## Os1 S1 Te1(1 0 0) surface [P2₁3]
r2SCAN+rVV10 results
surface formation energy: 1.42 J m⁻²

## Nb3Co2Au3 [P2/m]
r²SCAN results
mean atomic volume: 16.1 Å³ per atom

## Cs1 K1 Si2 [P23]
r²SCAN results
D_calc: 2.64 g/cm3
decomposition energy (negative if stable): 16 meV per atom
crystal binding energy relative to isolated atoms: 2.86 eV per atom

## Ge8 Ni8 Y3 [I4/mmm]
r²SCAN results
E_form: -0.57 eV per atom

## In1 O4 P1 [I4₁/amd]
HSE results
calculated smallest valence-to-conduction band separation at the same k-point: 5.14 eV
D_calc: 5.27 g/cm3
expt.: In1 O4 P1 (orthorhombic, Cmcm): density 4.9 g/cm³ (298 K)

## Ag1 Al1 Be1 Mg1 Te4 [I-4]
HSE results
hole Fermi surface complexity factor (HSE06): 0.9
HSE06 hole effective mass along the lightest direction: 0.48 m_0
m_h* in the heaviest direction (HSE06): 0.66 m_0
HSE06 minimum direct VB1–VB2 splitting near the VBM: 0.05 eV
assured p-type complexity factor at the HSE06 level: 0.9
assured hole density-of-states effective mass (HSE06): 0.54 m_0

## Sb2 Tb1 Y1(10-10) surface [P-3m1]
r2SCAN+rVV10 results
surface formation energy: 1.02 J m⁻²

## alpha-Zn₃V₂O₈
r²SCAN results
bulk modulus B: 131 GPa
expt.: bulk modulus 120 GPa (orthorhombic ambient phase, 300 K, high-pressure synchrotron powder XRD)

## Ta8CuAu3 [P4/mmm], (103) surface
r²SCAN results
surface formation energy: 2.30 J m⁻²

## Cs1 Mo1 S2 Se2 Ta1 [Pmm2]
r2SCAN+rVV10 results
E_form: -1.20 eV per atom

## Ni1 Sc1 [Pm-3m]
RPA on RPBE's orbitals, for r2SCAN's lowest face results
surface formation energy calculated within the random-phase approximation (RPA): 1.59 J m⁻²

## rhombohedral LaAlO₃, ion: Cu, by: interstitial, directions: 1
HSE06 (on a learned potential's structures, which DFT didn't relax again where its forces were small, with any size correction from that potential's own relaxations, and in HSE06's lattice) results
copper interstitial migration energy along the most favorable pathway (HSE06): 1.06 eV

## CeYN2 [R-3m]
r²SCAN results
remark: the magnetic order is undecided
maximum local moment m_max: 0.56 μ_B
volume magnetization μ_0M: 0.12 T
Fermi-level spin polarization magnitude: 56 %
min(E_non-FM) − E_FM: 1 meV per magnetic atom

## Rh2Si3Te3 [R-3]
r2SCAN+rVV10 results
net magnetization: 0.00 μ_B/atom

## S4 Si1 Th1 [I4₁/a]
GGA-PBEsol results
elastic shear modulus: 34 GPa
modulus of elasticity: 90 GPa

## Be3 Ir4 V1(1 1 1) surface [Pmmn]
r²SCAN results
work function φ: 5.03 eV

## As4 Cu2 Ga5 In1 S4 [P-4m2]
r²SCAN results
D_calc: 4.96 g/cm3
decomposition energy (negative if stable): 29 meV per atom
crystal binding energy relative to isolated atoms: 3.52 eV per atom

## Al2 As4 Si1 Zn1 [I-4]
HSE results
mean atomic volume: 22.3 Å³ per atom

## Li6Cd2ZnSi3Se12 [I-4]
r2SCAN+rVV10 results
D_calc: 4.04 g/cm3
decomposition energy (negative if stable): 6 meV per atom
crystal binding energy relative to isolated atoms: 3.49 eV per atom

## TaZnCN [P3m1]
HSE results
calculated electronic band gap: 0.57 eV

## Li1 Mg14 Mo1 Ni4 O20(0 0 1) surface [P2₁/m], on: cation
r2SCAN+U results
energy change upon CO adsorption on a metal or metalloid ion: -1.20 eV
energy change upon H₂O adsorption on a metal or metalloid ion: -0.85 eV
CO adsorption energy minus H₂O adsorption energy on a metal/metalloid cation: -0.35 eV

## C9 Zr10(2 0 1) surface [C2/c]
r²SCAN results
work function φ: 3.57 eV

## La1 O4 V1(0 1 1) surface [P2₁/c]
r²SCAN results
surface formation energy: 0.53 J m⁻²

## Be7 Cu15 Ge8 Rb1 Te32 Zn1 [P1]
HSEsol results
net magnetization: 0.00 μ_B/atom

## Ac1 Br1 S1 [Pnma]
r2SCAN+rVV10 results
E_form: -2.52 eV per atom

## NaAu3Hf2O6 [C2/m]
an optimally tuned hybrid with spin-orbit coupling results
calculated electronic band gap: 3.40 eV

## cubic FeGe(1 0 0) surface
r²SCAN results
surface formation energy: 1.17 J m⁻²

## Ag3 B1 F4 Te1 [P2₁3], F vacancy
the study of a defect in DD-RSH-CAM (with r2SCAN+rVV10's lattice and size correction) results
E_C − E_D (DD-RSH-CAM): 0.70 eV
ΔE between deepest V_anion level and nearest band edge (DD-RSH-CAM): 0.70 eV

## Fe2 Ni1 Si3(1 5 1) surface [Cmmm]
r²SCAN results
surface formation energy: 1.38 J m⁻²

## Ni2ZnGe3 [C2221]
r²SCAN results
elastic shear modulus: 65 GPa
modulus of elasticity: 167 GPa

## O11 S2 Si6 [C2]
HSEsol results
net magnetization: 0.00 μ_B/atom

## Ca1 Ge2 O5(2 0 1) surface [Pbam]
r²SCAN results
surface formation energy: 1.08 J m⁻²